CuZnO2 in P3m1, -1% uniaxial strain along [1-100]; r2SCAN; lattice parameter a 3.173 Å; lattice parameter c 5.270 Å; density ρ 5.771 g cm⁻³; mean distance to the closest neighbouring atom 1.940 Å; minimum first-shell distance around Zn 1.945 Å; longest Zn bond length in the first coordination shell 2.001 Å
FeCo4In5 in P4/mmm, no. 123; PBEsol; lattice parameter a 3.057 Å; lattice parameter c 15.79 Å; density ρ 9.744 g cm⁻³; mean distance to the closest neighbouring atom 2.668 Å
NdNi4Cu in Cmmm, no. 65; PBEsol; lattice parameter a 4.836 Å; cell parameter along the b axis 8.467 Å; lattice parameter c 3.951 Å; density ρ 9.086 g cm⁻³; mean distance to the closest neighbouring atom 2.467 Å; minimum first-shell distance around Nd 2.755 Å
Ga3AlPBi3 in Pmm2, no. 25; r2SCAN; lattice parameter a 4.315 Å; cell parameter along the b axis 4.335 Å; lattice parameter c 12.29 Å; density ρ 6.460 g cm⁻³; mean distance to the closest neighbouring atom 2.624 Å
W2FeB2 in P4/mbm, +0.5% uniaxial strain along [001]; PBEsol; lattice parameter a 5.700 Å; lattice parameter c 3.173 Å; density ρ 14.34 g cm⁻³; mean distance to the closest neighbouring atom 2.118 Å; minimum first-shell distance around W 2.304 Å; longest W bond length in the first coordination shell 2.331 Å; vs observed: unstrained W2FeB2 (P4/mbm): a = 5.69, c = 3.162 Å
Sn3GeO8 in Immm, no. 71, (001) biaxial strain, ε = -2.4%; HSE06; lattice parameter a 6.075 Å; cell parameter along the b axis 6.448 Å; lattice parameter c 6.679 Å; density ρ 7.067 g cm⁻³; mean distance to the closest neighbouring atom 1.925 Å; minimum first-shell distance around O 1.895 Å
CaLa2RhO6 in R-3, no. 148, (0001) biaxial strain, ε = -2.25%; r2SCAN; lattice parameter a 5.762 Å; lattice parameter c 13.87 Å; density ρ 6.455 g cm⁻³; mean distance to the closest neighbouring atom 2.077 Å; minimum first-shell distance around Rh 1.979 Å; longest Rh bond length in the first coordination shell 1.979 Å
Zr2Te in Cmcm, no. 63; r2SCAN; lattice parameter a 3.736 Å; cell parameter along the b axis 14.59 Å; lattice parameter c 4.928 Å; density ρ 7.667 g cm⁻³; mean distance to the closest neighbouring atom 3.023 Å; minimum first-shell distance around Zr 2.997 Å